Within DFT-r2SCAN, RbAu4In6 (space group P-6m2, No. 187) is found to have a computed E_g (with SOC) of 0.00 eV. FeGe4P4 (space group P1, No. 1) was studied in DFT-r2SCAN, where its atomic volume equals 17 Å3/atom. LaZn2Sb2 (space group Cmcm, No. 63) was studied in DFT-r2SCAN, where its Im ε_inter at ħω = 0.5 eV equals 42, its Im ε_inter at ħω = 0.75 eV equals 32, its Im ε_inter at ħω = 1 eV equals 21, its Im ε_inter at ħω = 1.25 eV equals 17, its Im ε_inter at ħω = 1.5 eV equals 18 and its Im ε_inter at ħω = 2 eV equals 26. Sr3Rh2Au2Ge4 (space group Immm, No. 71) was studied in DFT-r2SCAN, where its 400–700 nm absorption cross section per volume of a sphere in water in the small-particle limit equals 22 μm²/μm³ and its 700–1350 nm absorption cross section per volume of a sphere in water in the small-particle limit equals 6.5 μm²/μm³. Within DFT-HSE06, GaVO4 (space group I-4, No. 82) is found to have a computed E_gap of 5.0 eV. Within r²SCAN+U, monoclinic LiV2(PO4)3 is found to have an atomic volume of 12 Å3/atom. Experiment gives LiV2(PO4)3 (P21/c) a volume of 11.44 Å³/atom (diffraction). K3Zn(NO3)Cl4 (space group Pnma, No. 62) was studied in DFT-r2SCAN, where its ΔE(VB1–VB2) equals 0.00 eV. Within r²SCAN+rVV10 shifted to the HSE06 gap, CsKNaBi (space group P-3m1, No. 164) is found to have a RI at 589 nm (polarization ⊥ c) of 2.76 and a RI at 589 nm (along c) of 3.00. Within r²SCAN+U, CuMoF6 (space group I4/mmm, No. 139) is found to have a magnetic moment of 0.4 Bohr magnetons per atom. Ni3Pd4 (space group C2/m, No. 12) was studied in DFT-r2SCAN, where its ρλ figure of merit along the worst transport axis equals 10.2 ×10⁻¹⁶ Ω m² and its current spin polarization equals 45 %. Within DFT-HSE06, AsOF (space group P2_1/c, No. 14) is found to have a computed minimum direct band gap of 5.42 eV and a computed E_g (with SOC) of 5.40 eV. PaTi6Sn4 (space group R-3m) was studied in DFT-r2SCAN, where its n(Sn 5s) per atom summed over filled states equals 1.3, its Sn 5s-band center vs. E_F (occupied states) equals -7.87 eV, its n(Sn 5p) per atom summed over filled states equals 3.0 and its Sn 5p-band center vs. E_F (occupied states) equals -2.75 eV.